DFT results

compound; space group; system; lab value; method; remark; result
Cs2CaSe2; Ibam; -; -; hybrid DFT (HSE06); -; "lattice parameter along the a axis 8.059 angstrom; cell parameter along the b axis 14.35 angstrom; c-axis length 7.373 angstrom; density ρ 3.614 g/cm3; nearest-neighbor distance averaged over all atoms 3.144 angstrom; shortest nearest-neighbor distance 2.842 angstrom"
trigonal Mn2AlO6; P-31m; -; -; DFT (r2SCAN); -; "lattice parameter along the a axis 4.727 angstrom; c-axis length 4.166 angstrom; density ρ 4.797 g/cm3; nearest-neighbor distance averaged over all atoms 1.870 angstrom; shortest nearest-neighbor distance 1.863 angstrom"
monoclinic NbMo3S3Se5; Cm; substitutional Cl on the S site (next to 2 Mo and 1 Nb), 1 of 6 replaced; -; r2SCAN+D3(BJ); -; "lattice parameter along the a axis 26.07 angstrom; cell parameter along the b axis 3.295 angstrom; c-axis length 5.695 angstrom; average of the 3 shortest interatomic distances from the doping site 2.488 angstrom; volume change per atom 0.220 %"
Ag2GaAlO4; I-4; -; -; DFT (r2SCAN); -; "lattice parameter along the a axis 5.043 angstrom; c-axis length 8.233 angstrom"
hexagonal Mg3YZn3; P63/m; -; -; DFT (r2SCAN); -; "lattice parameter along the a axis 8.428 angstrom; c-axis length 4.550 angstrom; density ρ 4.247 g/cm3; nearest-neighbor distance averaged over all atoms 2.761 angstrom; shortest nearest-neighbor distance 2.720 angstrom"
NaCl-type scandium monosulfide; -; substitutional Li on the Sc site, dopant: Li, 12.5%; -; DFT (r2SCAN); -; "lattice parameter along the a axis 5.209 angstrom; average of the 6 shortest interatomic distances from the doping site 2.588 angstrom; volume change per atom -0.474 %"
monoclinic MgNiSi3; C2/m; substitutional Fe on the Ni site, 1 of 10 replaced; -; DFT (PBEsol); -; "lattice parameter along the a axis 3.741 angstrom; cell parameter along the b axis 21.29 angstrom; c-axis length 3.811 angstrom; average of the 5 shortest interatomic distances from the doping site 2.220 angstrom; volume change per atom 0.031 %"
rhombohedral Mg5ZnO6; R3; substitutional Al on the Mg site (site 3 of 3), 1 of 20 replaced; -; DFT (r2SCAN); -; "lattice parameter along the a axis 5.663 angstrom; c-axis length 15.34 angstrom; average of the 4 shortest interatomic distances from the doping site 1.800 angstrom; volume change per atom 0.298 %"
monoclinic PdAu3Al; C2/m; -; -; DFT (r2SCAN); -; "lattice parameter along the a axis 12.04 angstrom; cell parameter along the b axis 2.938 angstrom; c-axis length 9.367 angstrom"
trigonal BaSrS2O8; P-3m1; -; -; hybrid DFT (HSE06); -; "lattice parameter along the a axis 5.422 angstrom; c-axis length 8.061 angstrom"
rhombohedral germanium telluride; -; substitutional Mo on the Ge site, 1 of 16 replaced; -; DFT (r2SCAN); -; "lattice parameter along the a axis 4.185 angstrom; c-axis length 10.89 angstrom; average of the 6 shortest interatomic distances from the doping site 2.928 angstrom; volume change per atom -1.752 %"
hexagonal Sr5As3; P63/mcm; substitutional Ca on the Sr site (3-fold site), 1 of 20 replaced; -; DFT (r2SCAN); -; "lattice parameter along the a axis 8.986 angstrom; c-axis length 7.287 angstrom; average of the 3 shortest interatomic distances from the doping site 3.038 angstrom; volume change per atom -0.743 %"
hexagonal Nb2Fe3Si; P63/mmc; substitutional Mo on the Fe site, 1 of 18 replaced; -; DFT (PBEsol); doubtful; "lattice parameter along the a axis 4.798 angstrom; c-axis length 7.792 angstrom; average of the 6 shortest interatomic distances from the doping site 2.479 angstrom; volume change per atom 1.469 %"
triclinic Pt4SSe4Te3; P1; substitutional P on the Se site (site 4 of 4), 1 of 8 replaced; -; rVV10; -; "lattice parameter along the a axis 3.909 angstrom; cell parameter along the b axis 6.737 angstrom; c-axis length 11.29 angstrom; average of the 3 shortest interatomic distances from the doping site 2.437 angstrom; volume change per atom -1.218 %"
cubic LiIrGa2; Fm-3m; -; a = 6.032 Å (295 K, powder X-ray diffraction); DFT (r2SCAN); -; lattice parameter along the a axis 6.030 angstrom
cubic Ta3Ni; Pm-3n; -; -; DFT (r2SCAN); -; lattice parameter along the a axis 5.064 angstrom
tetragonal CaTi2Ga4; I4/mmm; -; -; DFT (r2SCAN); -; "lattice parameter along the a axis 6.850 angstrom; c-axis length 5.292 angstrom; density ρ 5.548 g/cm3; nearest-neighbor distance averaged over all atoms 2.732 angstrom; shortest nearest-neighbor distance 2.646 angstrom"
cubic MgHfNi4; F-43m; -; -; DFT (r2SCAN); -; lattice parameter along the a axis 6.777 angstrom
orthorhombic YPtSi; Pnma; -; -; DFT (r2SCAN); -; "lattice parameter along the a axis 7.012 angstrom; cell parameter along the b axis 4.279 angstrom; c-axis length 7.444 angstrom"
ZrTa2SiC4; P3m1; -; -; DFT (r2SCAN); -; "lattice parameter along the a axis 3.360 angstrom; c-axis length 11.16 angstrom"
cubic TaRuFeAl; F-43m; -; -; DFT (r2SCAN); -; lattice parameter along the a axis 6.023 angstrom
trigonal TaW3Mo2N6; P3m1; -; -; DFT (r2SCAN); -; "lattice parameter along the a axis 2.959 angstrom; c-axis length 18.86 angstrom"
tetragonal Hf5NbFe4; P4/mmm; -; -; DFT (PBEsol); -; "lattice parameter along the a axis 3.110 angstrom; c-axis length 16.31 angstrom; density ρ 12.72 g/cm3; nearest-neighbor distance averaged over all atoms 2.713 angstrom; shortest nearest-neighbor distance 2.684 angstrom"
In2AlN2P; Pm; Si substituting for P (next to 4 In), 1 in 4; -; DFT (r2SCAN); -; "lattice parameter along the a axis 6.334 angstrom; cell parameter along the b axis 3.475 angstrom; c-axis length 9.000 angstrom; average of the 4 shortest interatomic distances from the doping site 2.453 angstrom; volume change per atom 0.054 %"
rhombohedral Ti9Ge2Te16; R3m; two solute atoms far from each other; -; r2SCAN+rVV10; -; "lattice parameter along the a axis 11.26 angstrom; c-axis length 19.43 angstrom; closest separation of the Ge atom pair 6.482 angstrom"
Ru2PtNiAl4; P4mm; -; -; DFT (r2SCAN); -; "lattice parameter along the a axis 3.017 angstrom; c-axis length 11.57 angstrom"
monoclinic Ta5MoIr6; Cm; pair in the middle configuration; -; DFT (r2SCAN); -; "lattice parameter along the a axis 9.655 angstrom; cell parameter along the b axis 5.675 angstrom; c-axis length 13.73 angstrom; closest separation of the Mo atom pair 3.860 angstrom"
W2SSeTe2; P3m1; As substituting for S, 1 in 4; -; r2SCAN+D3(BJ); -; "lattice parameter along the a axis 3.393 angstrom; c-axis length 13.31 angstrom; average of the 3 shortest interatomic distances from the doping site 2.549 angstrom; volume change per atom 0.031 %"
double perovskite Rb2NaInF6; -; -; a = 8.674 Å (cubic elpasolite); DFT (r2SCAN); -; lattice parameter along the a axis 8.659 angstrom
cubic TaCo2; Fd-3m; substitutional W on the Ta site, 1 of 8 replaced; -; DFT (PBEsol); -; "lattice parameter along the a axis 6.631 angstrom; average of the 16 shortest interatomic distances from the doping site 2.763 angstrom; volume change per atom -0.575 %"
trigonal TaMo2; P-3m1; substitutional W on the Mo site (next to 2 Mo and 6 Ta), 1 of 24 replaced; -; DFT (r2SCAN); -; "lattice parameter along the a axis 4.518 angstrom; c-axis length 5.536 angstrom; average of the 8 shortest interatomic distances from the doping site 2.770 angstrom; volume change per atom 0.036 %"
trigonal Fe7Ni2; P-3m1; substitutional Ag on the Ni site, 1 of 8 replaced; -; DFT (PBEsol); -; "lattice parameter along the a axis 4.003 angstrom; c-axis length 7.327 angstrom; average of the 8 shortest interatomic distances from the doping site 2.527 angstrom; volume change per atom 1.631 %"